DFT results

formula; space group; functional; remark; result; lab value
La1 Li1 O7 Ti1 Y2; P21, #4; DFT-r2SCAN; -; bulk modulus 117 GPa; -
C3 Li1 Mn4; P4/mmm, #123; DFT-r2SCAN; the magnetic order is undecided; "highest magnetic moment on any atom 1.96 Bohr magnetons; net magnetization 0.00 T; unsigned degree of spin polarisation at EF 0.00 %; lowest energy among non-FM spin configurations, referenced to FM -1 meV per magnetic atom"; -
Ba2 Ge1; Fm-3m, #225; DFT-r2SCAN; -; "mass density 4.47 g/cm^3; energy above the convex hull of competing phases 37 meV per atom; atomization energy per atom 3.25 eV atom⁻¹"; -
In3 S4 Sb1; P21/m, #11; r²SCAN+rVV10; -; "mass density 4.83 g/cm^3; energy above the convex hull of competing phases 24 meV per atom; atomization energy per atom 3.52 eV atom⁻¹"; -
Co3 Hf1; R-3m, #166; DFT-r2SCAN; -; "anisotropy field μ0H_A (self-consistent r2SCAN) 4.9 T; self-consistent magnetic hardness factor κ at the r2SCAN level 1.73; self-consistent r2SCAN energy-product limit 134 kJ/m³; magnetization μ_0M (r2SCAN) 0.82 T"; -
PtTi4N3; P-6m2; DFT-r2SCAN; -; "shear elastic modulus 95.5 GPa; Young's modulus of elasticity 254 GPa"; -
Co1 Ir1; P63/mmc, #194; DFT-r2SCAN; -; "mass density 16.13 g/cm^3; energy above the convex hull of competing phases 27 meV per atom; atomization energy per atom 5.90 eV atom⁻¹; DOS at the Fermi level 0.84 per eV per atom"; -
O4 Tc1 Ti1; I41md, #109; DFT-r2SCAN; -; bulk modulus 241 GPa; -
Co1 La1; I41/amd, #141; DFT-r2SCAN; -; total magnetic moment per atom 0.0 Bohr magnetons per atom; -
Be1 Mg2 O3; C2/c, #15; DFT-r2SCAN; -; total magnetic moment per atom 0.0 Bohr magnetons per atom; -
Fe3 Li1 Mg2 Te6; P-31m, #162; DFT-r2SCAN; -; cell volume per atom 24 Å³ per atom; -
Al1 B1 Ga1 N3; P21, #4; DFT-r2SCAN; -; heat of formation -1.1 eV atom⁻¹; -
S6 Sb2 Si1; C2/c, #15; r²SCAN+rVV10; -; cell volume per atom 26 Å³ per atom; -
SrInAlO4; C2/c; DFT-r2SCAN; -; total magnetic moment per atom 0.0 Bohr magnetons per atom; -
Bi4 Sc1 Si1; C2/m, #12; r²SCAN+rVV10; -; cell volume per atom 30 Å³ per atom; -
O1 Zn1; Cmcm, #63; DFT-r2SCAN; -; cell volume per atom 10 Å³ per atom; O1 Zn1 (P63mc): volume = 11.80 Å³/atom (diffraction)